First-principles data

* Cu$_{2}$HgHfS$_{3}$Se (No. 8): TPSS (remark: doubtful: it includes the strain energy of another functional's geometry) E$_{form}$ -0.52 eV atom⁻¹
* C3Se2 (Cmce): r2SCAN+D3(BJ) E$_{form}$ 0.81 eV atom⁻¹
* LaZrN$_{2}$ (No. 166): SG4 E$_{form}$ -1.65 eV atom⁻¹
* V$_{2}$GaO$_{6}$ (No. 12): WC (remark: doubtful: it includes the strain energy of another functional's geometry) E$_{form}$ -2.17 eV atom⁻¹
* ZrRh$_{6}$Al (No. 123): MS2 (remark: doubtful: it includes the strain energy of another functional's geometry) E$_{form}$ -0.60 eV atom⁻¹
* Ca$_{5}$PdAu$_{4}$ (No. 123): HSE (remark: doubtful: it includes the strain energy of another functional's geometry) E$_{form}$ -0.72 eV atom⁻¹
* NdSiO (No. 12): SevenNet-0 (machine-learned potential) (remark: not the ground state) E$_{form}$ -2.05 eV atom⁻¹
* W$_{5}$Se$_{8}$Te$_{2}$ (No. 156): MACE-MPA-0 (machine-learned potential) (remark: doubtful: it includes the strain energy of another functional's geometry) E$_{form}$ -0.24 eV atom⁻¹
* In3Ga5C6 (Pm): r²SCAN E$_{form}$ 0.67 eV atom⁻¹
* Mg$_{4}$La$_{2}$PtLi (No. 38): AM05 E$_{form}$ -0.31 eV atom⁻¹
* YC$_{2}$ (yttrium dicarbide) (No. 15): GGA-PBEsol E$_{form}$ -0.23 eV atom⁻¹ [observed: YC2 (I4/mmm): formation enthalpy -90.9 kJ/mol (give or take 0.059, at 298 K, by Knudsen effusion mass spectrometry)]
* Mg4PdAg2 (R-3m): r2SCAN+SOC (remark: doubtful: it includes the strain energy of another functional's geometry) E$_{form}$ -0.30 eV atom⁻¹
* Rb2SCl4 (I4/mmm): rSCAN E$_{form}$ -1.34 eV atom⁻¹
* PbCdSeTe (No. 10): GGA-PBEsol E$_{form}$ -0.38 eV atom⁻¹
* Y$_{2}$Fe$_{17}$ (No. 166): BEEF-vdW (remark: doubtful: it includes the strain energy of another functional's geometry) E$_{form}$ 0.04 eV atom⁻¹
* RbNaMoF$_{6}$ (No. 149): DFT-LDA E$_{form}$ -2.89 eV atom⁻¹
* Al$_{4}$B$_{3}$N$_{3}$As$_{4}$ (No. 160): GGA-PBEsol E$_{form}$ -0.17 eV atom⁻¹
* ZnHgSSe (No. 10): rSCAN (remark: doubtful: it includes the strain energy of another functional's geometry) E$_{form}$ -0.29 eV atom⁻¹
* NbIr$_{2}$Co (No. 63): PET-OMat-S (machine-learned potential) E$_{form}$ -0.46 eV atom⁻¹
* Na$_{3}$Ba$_{3}$Sb$_{2}$Bi (No. 189): HSE E$_{form}$ -0.98 eV atom⁻¹
* potassium hexafluorouranate(IV) (P-62m): SevenNet-0 (machine-learned potential) E$_{form}$ -3.31 eV atom⁻¹
* Pt$_{4}$Cu$_{2}$InGa (No. 123): GGA-PBEsol E$_{form}$ -0.36 eV atom⁻¹
* LiMgPtPb (No. 216): r²SCAN E$_{form}$ -0.54 eV atom⁻¹
* V$_{2}$Ti$_{4}$C$_{3}$N$_{3}$ (No. 156): GGA-PBEsol E$_{form}$ -0.84 eV atom⁻¹